## monoclinic BiGa2N3 [Cm]
GGA-PBE results
remark: doubtful: it includes the strain energy of another functional's geometry
formation energy: 0.2 eV per atom

## tetragonal YC2 [I4/mmm]
optB88-vdW results
atomic volume: 14 Å³/atom
experiment: volume 13.95 Å³/atom (diffraction)

## tetragonal HfH2 [I4/mmm], at the lattice parameters of TiH2
GGA-PBEsol results
minimum optical phonon frequency ω_min at the Γ point (imaginary modes negative): 1436 cm^-1

## fcc Ni, uniaxial strain ε = -2.25% along [110]
PET-OMat-S (machine-learned potential) results
atomic volume: 11 Å³/atom
experiment: unstrained Ni (Fm-3m): volume 10.94 Å³/atom (diffraction)

## rhombohedral Na2TaNbO6 [R-3]
PET-MAD-S 1.6 (machine-learned potential) results
atomic volume: 12 Å³/atom

## monoclinic InGa2AlO6 [Cm], +2% biaxial strain parallel to (010)
revPBE+D3(BJ) results
theoretical direct band gap: 2.014 eV

## monoclinic AlNbO4 [C2/m], uniaxial strain ε = -2.4% along [100]
GGA-PBEsol results
d_max from Nb to its first coordination shell: 2.309 Å
average transverse strain: 0.695 %

## cubic Ti4CN3 [Pm-3m], at 5 GPa
PET-MAD-S 1.6 (machine-learned potential) results
minimum optical phonon frequency ω_min at the Γ point (imaginary modes negative): 219.6 cm^-1

## trigonal MnFeCo [P3m1]
GGA-PBEsol results
lattice parameter a: 2.420 Å
c lattice constant: 5.947 Å
density ρ: 9.342 g cm⁻³
avg. NN distance r_NN: 2.400 Å
minimum first-shell distance around Fe: 2.390 Å
d_max from Fe to its first coordination shell: 2.455 Å

## orthorhombic ZrMnSi [Pnma], spin-paired calculation
GGA-PBE results
remark: doubtful
density of states within about 0.4 eV of the Fermi energy: 0.995 states/eV per atom

## tetragonal BaSrZr2O6 [P4/mmm], uniaxial ε_[001] = +2.4%, ε_⊥ = 0
GGA-PBEsol results
ΔE vs. the undeformed cell: 7.580 meV/atom
uniaxial stress (+ tensile, − compressive): 7.026 GPa

## In3Ga3WO12 [R3], +2% biaxial strain in the (0001) plane
r²SCAN+rVV10 results
atomic volume: 12 Å³/atom